Calculated properties

Within PBE, pre-perovskite PbTiO3 (#87) (+1.5% biaxial strain in (001), no Poisson relaxation) is found to have a hole conductivity effective mass (directional harmonic mean) of 1.179 mₑ, an E_strained − E_unstrained of 1.503 meV/atom and an average in-plane stress (tensile positive) of 1.344 GPa. Na2KS3 (#38) (+2.25% uniaxial deformation along [100]) was studied in vdW-DF-cx, where its hole conductivity effective mass (directional harmonic mean) equals 1.405 mₑ. Within LDA, WS2 (#194) (+1.5% uniaxial deformation along [1-100]) is found to have a hole conductivity effective mass (directional harmonic mean) of 0.612 mₑ, an E_strained − E_unstrained of 2.767 meV/atom and a tension-positive uniaxial stress of 3.612 GPa. Experiment gives WS2 (single-layer 2H, P63/mmc) a hole mass of 0.45 m_e (monolayer, doped, 85 K, ARPES). ScTaO4 (#65) (at the lattice parameters of AlTaO4) was studied in r2SCAN, where its hole conductivity effective mass (directional harmonic mean) equals 1.778 mₑ. A sheet of GeBiSbTe4 was studied in PBE, where its hole conductivity effective mass (directional harmonic mean) equals 0.436 mₑ. Mg4CBr4 (I4/mmm) (at 1.5 GPa) was studied in r2SCAN (remark: doubtful), where its hole conductivity effective mass (directional harmonic mean) equals 0.533 mₑ. Within PBEsol, hexagonal La2O3 ((0001)-plane biaxial strain: -2%) is found to have a hole conductivity effective mass (directional harmonic mean) of 1.287 mₑ, an E_strained − E_unstrained of 10.17 meV/atom and an average in-plane stress (tensile positive) of -5.119 GPa. CaCH2S3Cl (#12) was studied in r2SCAN, where its hole conductivity effective mass (directional harmonic mean) equals 1.107 mₑ. Within r2SCAN, moganite (SiO2) (+2% uniaxial deformation along [001]) is found to have a hole conductivity effective mass (directional harmonic mean) of 3.155 mₑ, an E_strained − E_unstrained of 0.573 meV/atom and a tension-positive uniaxial stress of 1.102 GPa. Within PBE, HfGeSi2O8 (#119) is found to have a hole conductivity effective mass (directional harmonic mean) of 2.051 mₑ. Li2AgAl3O6 (#12) was studied in PBE (remark: doubtful), where its hole conductivity effective mass (directional harmonic mean) equals 3.735 mₑ. Within PBE, HfO2 (C2/m) (-1.6% biaxial strain in the (100) plane) (remark: doubtful) is found to have a hole conductivity effective mass (directional harmonic mean) of 3.437 mₑ. Sr2HfSiO6 (#225) was studied in PBEsol (remark: doubtful), where its hole conductivity effective mass (directional harmonic mean) equals 1.130 mₑ. Within PBE, CdZn5O6 (#8) ((100)-plane biaxial strain: +2.4%) is found to have a hole conductivity effective mass (directional harmonic mean) of 0.266 mₑ, an E_strained − E_unstrained of 7.261 meV/atom and an average in-plane stress (tensile positive) of 3.849 GPa. Within r2SCAN, BaPbPBr (#25) (remark: doubtful) is found to have a hole conductivity effective mass (directional harmonic mean) of 1.109 mₑ. Li4NH (#88) ((100)-plane biaxial strain: -1%) was studied in revPBE+D3(BJ) (remark: doubtful), where its hole conductivity effective mass (directional harmonic mean) equals 2.332 mₑ. Within PBEsol, GeSi9 (I-4) is found to have a hole conductivity effective mass (directional harmonic mean) of 0.208 mₑ. Within PBEsol, Tl3AsSe3 (#160) (remark: doubtful: the gap is so narrow that the bands may be inverted) is found to have a hole conductivity effective mass (directional harmonic mean) of 0.271 mₑ. GeSi7 (#38) was studied in PBE, where its hole conductivity effective mass (directional harmonic mean) equals 0.200 mₑ. Within PBEsol, GaScSi2O7 (#5) is found to have a hole conductivity effective mass (directional harmonic mean) of 2.250 mₑ. Within r²SCAN+D3(BJ)-ATM, Ba3ZrTi2O9 (Amm2) (remark: doubtful) is found to have a hole conductivity effective mass (directional harmonic mean) of 1.431 mₑ. Ga2AlAs3 (#156) was studied in LDA (VWN), where its hole conductivity effective mass (directional harmonic mean) equals 0.105 mₑ. Hf3ZrO8 (#115) ((100)-plane biaxial strain: +0.75%) was studied in PBEsol (remark: doubtful), where its hole conductivity effective mass (directional harmonic mean) equals 1.181 mₑ. gamma-CuI (F-43m) (-0.75% biaxial strain in the (111) plane) was studied in PBEsol, where its hole conductivity effective mass (directional harmonic mean) equals 0.390 mₑ, its E_strained − E_unstrained equals 0.897 meV/atom and its average in-plane stress (tensile positive) equals -0.667 GPa. Experimentally, unstrained CuI (F-43m) has a hole mass of 1.4 m_e (from emission band temperature shift, exciton-electron collision emission).